Simulation summary

At the MS-PBEl level, Pd1 Pt1 Si1 in F$\bar{4}$3m shows a formation energy of -0.71 eV/atom.
According to r²SCAN+D3(BJ)-ATM, Be1 Hg3 S4 in I$\bar{4}$2m (+1% biaxial strain in (001), no Poisson relaxation) has an energy relative to the unstrained cell of 2.011 meV/atom and a mean in-plane stress, positive in tension of 1.424 GPa.
According to DFT-PBEsol, Al1 Au1 Zr1 in P6$_{3}$/mmc has a volume of 17.9 Å³/atom.
At the PET-MAD-S 1.6 (machine-learned potential) level, Br1 Cl2 K1 in R$\bar{3}$m (strained +1.5% in shear between [1$\bar{1}$00] and [0001]) shows an energy relative to the unstrained cell of 0.079 meV/atom and a shear stress of 0.021 GPa.
At the LDA (VWN) level, Ge1 Ir1 W1 in F$\bar{4}$3m shows a density of states within about 0.2 eV of the Fermi level of 0.772 states/eV per atom and a mean Fermi velocity of 3.568 10⁵ m/s.
According to DFT-HSE06, Sn2Zn3Te5 in I-4m2 has a computed band gap of 0.64 eV.
At the PBEsol+SOC level, Cu3Au-type Mn$_{3}$Ge shows a net magnetic moment of 1.78 μB/atom. In the lab, Mn3Ge (D0_22, I4/mmm) shows a saturation moment per atom of 0.23 μB (298 K, composition Mn3.4Ge).
At the DFT-HSE06 level, ordered In$_{0.8}$Ga$_{0.2}$As in Imm2 (remark: doubtful: it includes the strain energy of another functional's geometry) shows a formation energy of -0.38 eV/atom.
According to AFQMC, As1 Br1 Se1 in P2$_{1}$/m has a cohesive energy of 2.613 eV/atom.
At the DFT-PBEsol level, Ba2 In1 O6 P1 in Fm$\bar{3}$m (ε$_{biax}$ = +0.75% in the (001) plane) shows a volume of 12.3 Å³/atom.
According to rev-vdW-DF2, Ga5 Sr1 in P6/mmm has a volume of 21.5 Å³/atom.
According to rev-vdW-DF2, ordered Ba$_{0.5}$Sr$_{0.5}$In$_{0.25}$Ga$_{0.75}$Al in I4mm (strained +3% in shear between [110] and [001]) has a density of states within about 0.4 eV of the Fermi level of 0.366 states/eV per atom.
At the DFT-PBEsol level, Cs2 I2 K1 Na1 O1 in Immm shows an elastic Debye temperature of 108.4 K.
At the DFT-r2SCAN level, epsilon-FeSi in P2$_{1}$3 (+3% biaxial strain in (001), no Poisson relaxation) (remark: without LO-TO splitting) shows a highest zone-center phonon frequency of 452 cm-1. As measured, unstrained FeSi (cubic B20, P213) has a highest zone-centre phonon of 436 cm⁻¹ (Raman scattering).
At the DFT-HSE06 level, Cd1 Pb2 Se4 Sn1 in R3m (uniaxially strained by +1.6% along [0001], zero transverse strain) (remark: without LO-TO splitting) shows a highest zone-center phonon frequency of 160 cm-1.
According to DFT-HSE06, Pt2 Ta1 in Cmcm (remark: without LO-TO splitting) has a highest zone-center phonon frequency of 185 cm-1.
At the DFT-PBEsol level, Ag1 In1 Mg2 Te4 in I$\bar{4}$2m (remark: without LO-TO splitting) shows a highest zone-center phonon frequency of 254 cm-1.
At the DFT-r2SCAN level, L12 TiAl3 in Pm-3m shows a density of 3.459 g/cm³, a mean distance to the nearest neighbour of 2.796 Å and a mean distance from Ti to its 12 nearest neighbours of 2.796 Å. Experiment gives TiAl3 (I4/mmm) a density of 3.36 g/cm³.
At the OFR2 level, L21 MnRu$_{2}$Sb shows a net magnetic moment of 1.01 μB/atom.
According to DFT-r2SCAN, Fe1 Hf5 S6 in P$\bar{3}$1m (remark: not the ground state) has a formation energy of -1.35 eV/atom.
At the DFT-PBEsol level, ordered Ba$_{2}$Si$_{0.5}$Ge$_{0.5}$ in R$\bar{3}$m shows a formation energy of -0.39 eV/atom.
According to TM, Ge2 Ti1 in P6$_{2}$22 (remark: doubtful: the cell isn't fully relaxed) has a volume of 15.4 Å³/atom. As measured, Ge2 Ti1 (Fddd) has a volume of 15.97 Å³/atom (diffraction).
At the DFT-HSE06 level, Cu1 Na1 S1 in P6$_{3}$/mmc shows a volume of 18.0 Å³/atom.
According to DFT-HSE06, ordered Hf$_{0.5}$Ti$_{1.5}$Ga in P$\bar{3}$m1 (remark: doubtful: it includes the strain energy of another functional's geometry) has a formation energy of -0.41 eV/atom.
At the DFT-r2SCAN level, O7 Sb2 Sr2 in Imma (ε$_{biax}$ = -1.6% in the (001) plane) (remark: without LO-TO splitting) shows a highest zone-center phonon frequency of 810 cm-1.
At the MACE-MPA-0 (machine-learned potential) level, Al4 P3 Sc1 Se3 in Pmm2 shows a bulk modulus of 51 GPa.
At the rVV10 level, 1T-SnSe$_{2}$ in P$\bar{3}$m1 (remark: doubtful: it relaxed to a cell whose proportions differ from the given one's by over 8%; without LO-TO splitting) shows a highest zone-center phonon frequency of 221 cm-1.
According to DFT-r2SCAN, Au1 In1 Ti1 in F$\bar{4}$3m has a volume of 20.8 Å³/atom.
At the r²SCAN+rVV10 level, Hf2ZrIn3 in Cmmm (remark: doubtful: it includes the strain energy of another functional's geometry) shows a formation energy of -0.33 eV/atom.
According to evGW0@r²SCAN, Al1 Li2 O4 Sc1 in I$\bar{4}$2m has a computed band gap of 7.58 eV.
According to DFT-PBEsol, Al1 Cu1 Ir1 Pd1 in F$\bar{4}$3m (+0.5% uniaxial strain parallel to [110]) has a density of states within about 0.2 eV of the Fermi level of 0.377 states/eV per atom, a mean Fermi velocity of 5.403 10⁵ m/s, an energy relative to the unstrained cell of 0.215 meV/atom and a uniaxial stress, positive in tension of 1.063 GPa.
According to DFT-HSE06, Al1 Bi1 Ga1 P1 in P$\bar{4}$m2 (lattice fixed to that of GaAlPSb) has a computed band gap of 0.50 eV.